Computed values

Compound, Symmetry, Case, Functional, Remark, Volume [Å³/atom], experiment
rhombohedral InGaSbBi, No. 160, -, PET-MAD-S 1.6 (machine-learned potential), -, 33.7, -
W2S3Te, Imm2, +0.5% uniaxial strain along [100], rev-vdW-DF2, -, 20.4, -
monoclinic Sc2AlGa3Sb6, No. 8, P = 1.5 GPa, r2SCAN, -, 24.8, -
tetragonal Ba2ZrTiO6, No. 123, uniaxial strain ε = -1.2% along [110], rigid-ion Morse (force field), -, 13.8, -
trigonal Nd2S2Te, No. 164, -, r2SCAN, doubtful: the cell isn't fully relaxed, 28.6, volume 28.33 Å³/atom (diffraction)
tetragonal ordered In0.2Ga0.8P, No. 119, -, GFN1-xTB (tight binding), -, 23.0, -
WMo3N4, Fdd2, -, r2SCAN, -, 10.0, -
tetragonal ordered Mg0.5Zn0.5O, No. 115, +2% (001) biaxial strain, rigid-ion Morse (force field), -, 11.9, -
L12 TiZn3, -, -, PET-OMat-S (machine-learned potential), -, 15.1, volume 15.20 Å³/atom (diffraction)
SnSi7C8, Pm, -, PBEsol, -, 11.0, -
tetragonal CuGeO2, No. 129, -, LDA, -, 12.5, -
PtPdSi2, P21/m, -, PBEsol, -, 14.7, -
monoclinic YTaO4, No. 14, -, PBE, -, 12.7, YTaO4 (P2/c): volume 12.25 Å³/atom (diffraction)
ferroelectric LiNbO3, -, uniaxial strain ε = -2% along [11-20], PET-MAD-S 1.6+D3(BJ) (machine-learned potential), -, 10.3, "unstrained LiNbO3 (R3c): volume 10.61 Å³/atom (293 K, diffraction)"
orthorhombic HfSnSe4, No. 74, -, PBEsol, -, 26.4, -
Ti3Hf2C2N3, Imm2, +2% biaxial strain in the (001) plane, MACE-MPA-0 (machine-learned potential), -, 11.0, -
Ba3MgNb2O9, P-3m1, at 7.5 GPa, PBEsol, -, 12.9, Ba3MgNb2O9 (P-3m1) at ambient pressure: volume 13.64 Å³/atom (diffraction)
TiMoS3, P21/m, -, PBEsol, -, 16.2, -
rhombohedral Ge2BiSb3Te8, No. 160, -1% (0001) biaxial strain, PET-MAD-S 1.6 (machine-learned potential), -, 30.1, -
rhombohedral Al4PAs2Sb, No. 160, uniaxial strain ε = +1% along [0001], r2SCAN, -, 23.9, -
Ge3Si, C2/m, -1% biaxial strain in the (001) plane, PBEsol, -, 21.9, -
orthorhombic CoPdGe2, No. 31, uniaxial strain ε = +3% along [100], PET-MAD-S 1.6 (machine-learned potential), -, 14.6, -
orthorhombic Ce2GaSb4As, No. 65, -, PBEsol, -, 23.6, -
Sc3Si6N11, P4bm, -, GFN1-xTB (tight binding), -, 12.1, -
Zn2HfSnO6, R3, -, MACE-MPA-0 (machine-learned potential), -, 11.9, -
orthorhombic Pb2SbNbO6, No. 25, -, MACE-MPA-0 (machine-learned potential), -, 18.2, -
trigonal ordered Ga0.5Al0.5N, No. 156, -, MACE-MPA-0+D3(BJ) (machine-learned potential), -, 11.0, -
orthorhombic YScIn2N4, No. 25, uniaxial strain ε = -0.8% along [100], PBE, -, 13.0, -
trigonal PdCuCoSn, No. 156, -, PET-OMat-S (machine-learned potential), -, 16.7, -
tetragonal ordered Ta0.5Nb0.5Al3, No. 123, -, revTPSS, -, 15.7, -
rhombohedral Ca2LaFeO6, No. 148, -, PBE, -, 13.5, -
orthorhombic NbW3S8, No. 25, -, GFN1-xTB (tight binding), -, 16.9, -